Computed values

crystal, space group, case, method, remark, result, measured
L12 MnPt3, "Pm-3m, cubic", +2% equibiaxial strain in (111), HSE, -, net magnetic moment μ 1.28 Bohr magnetons per atom, unstrained MnPt3 (Pm-3m): saturation moment per atom = 1.01 μB
Sc2ZrGaC, "P4/mmm, tetragonal", at the lattice parameters of Sc2TiGaC, HISS, -, average DOS within approximately ±0.2 eV of the Fermi level 0.273 states/eV per atom, -
Li2LaAlO4, "I-42m, tetragonal", +0.8% equibiaxial strain in (110), HSE, -, calculated minimum direct band gap 6.726 eV, -
ordered K1.5Rb0.5Se0.5Te0.5, "R3m, rhombohedral", -, GGA-PBEsol, -, enthalpy of formation -1.03 eV/atom, -
SrCuGe, P-6m2, -, r²SCAN, -, "average DOS within approximately ±0.2 eV of the Fermi level 0.564 states/eV per atom; mean Fermi velocity ⟨v_F⟩ 5.137 10⁵ m/s; Drude ħω_p (rms average over x, y and z) 4.783 eV; ω_p (basal plane) 5.673 eV; ħω_p,c 2.069 eV; product of resistivity and electron mean free path, averaged over directions 14.96 10⁻¹⁶ Ω m²", -
TaV2CN2, "Cm, monoclinic", at the lattice parameters of TaNb2CN2, HSE, -, calculated energy gap 0.00 eV, -
FeIr2Al3, "P4/mmm, tetragonal", -, HSE, -, V/N 12.6 Å3/atom, -
CsNa2H3, "Immm, orthorhombic", -, GGA-PBEsol, -, effective mass of electrons 0.50 m_0, -
BCl, P42/nmc, at 2 GPa, rVV10, without LO-TO splitting, top zone-centre optical mode 1358 cm^-1, BCl (P42/nmc) at ambient pressure: highest zone-centre phonon = 1302 cm⁻¹ (Raman and infrared spectroscopy)
HfZn5, "Cmmm, orthorhombic", -, HSE, -, enthalpy of formation -0.11 eV/atom, -
A15 Mo3Ge, -, -, r²SCAN, -, enthalpy of formation -0.16 eV/atom, formation enthalpy = -21 kJ/mol
TiAuZnAl, F-43m, -, r2SCAN+SOC, -, enthalpy of formation -0.31 eV/atom, -
TiMoSi2C4, P3m1, at 16 GPa, r²SCAN, without LO-TO splitting, top zone-centre optical mode 850 cm^-1, -
ordered Mg0.25Hg0.5Zn0.25Te, "P-4m2, tetragonal", -, PET-OMat-S (machine-learned potential), without LO-TO splitting, top zone-centre optical mode 258 cm^-1, -
LaZrN2, "R-3m, rhombohedral", -, r2SCAN+D3(BJ)+SOC, -, average DOS within approximately ±0.2 eV of the Fermi level 0.261 states/eV per atom; mean Fermi velocity ⟨v_F⟩ 7.442 10⁵ m/s, -
HfW4VN6, P3m1, -, GGA-PBEsol, not the ground state; doubtful; without LO-TO splitting, top zone-centre optical mode 612 cm^-1, -
trigonal Se, P3121, -, rVV10, doubtful: it relaxed to a cell whose proportions differ from the given one's by over 8%, lowest ω_opt(Γ) (< 0 if imaginary) 113.4 cm^-1, -
HgBe3S2Se2, "Cmm2, orthorhombic", -, r2SCAN-L, doubtful, directional harmonic mean hole mass ⟨1/m_h*⟩⁻¹ 0.475 m_0, -
TaPd2, "I4/mmm, tetragonal", -, HSE, -, V/N 15.7 Å3/atom, TaPd2 (Immm): volume = 15.36 Å³/atom (diffraction)
Bi2Sn2O7, "C2/m, monoclinic", at 12 GPa, r²SCAN, -, ρ_calc 9.302 g cm⁻³; average nearest-neighbor distance 2.050 Å; mean Sn-site bond distance (CN = 4) 2.028 Å, -
Ti3Ir2Pt, "P4/mmm, tetragonal", +2.4% equibiaxial strain in (001), r²SCAN, -, lowest ω_opt(Γ) (< 0 if imaginary) 57.52 cm^-1, -
Pb4Mg3Se2Te5, "R3m, rhombohedral", -, GGA-PBEsol, -, V/N 37.2 Å3/atom, -
Si4C3Ge, "I-42m, tetragonal", [001] axis strained uniaxially by -0.8%, HSE, -, calculated minimum direct band gap 0.827 eV, -
In2Au4AsBi, "I4/mmm, tetragonal", -, HSE, doubtful: it relaxed to a cell whose proportions differ from the given one's by over 8%, calculated energy gap 0.00 eV, -
ordered PbS0.8Se0.2, "R-3m, rhombohedral", -, GGA-PBEsol, -, bulk modulus K 59 GPa, -
Ge3C, "P3m1, trigonal", -, SCAN, doubtful: it includes the strain energy of another functional's geometry, enthalpy of formation 0.59 eV/atom, -
ordered ZnTe0.75Se0.25, "Cm, monoclinic", -, Stillinger-Weber (force field), -, bulk modulus K 44 GPa, -
Ag2O3, "Fdd2, orthorhombic", [001] axis strained uniaxially by -1.5%, r²SCAN, -, E_strained − E_unstrained 0.346 meV per atom; uniaxial stress (tension positive) -0.597 GPa, -
ordered Cd0.4Zn0.6S0.6Se0.4, "R3m, rhombohedral", -, PET-MAD-S 1.6 (machine-learned potential), -, enthalpy of formation -0.84 eV/atom, -
CdN6, "C2, monoclinic", -, PET-OMat-S (machine-learned potential), -, enthalpy of formation 0.36 eV/atom, "CdN6 (Pbca): formation enthalpy = 107.8 kcal/mol, or 0.6678 eV/atom (298 K)"
MgB2GeN4, I-42m, -, r²SCAN, without LO-TO splitting, top zone-centre optical mode 938 cm^-1, -
SrCuSn3, "I4mm, tetragonal", -, rSCAN, -, average DOS within approximately ±0.2 eV of the Fermi level 0.267 states/eV per atom, -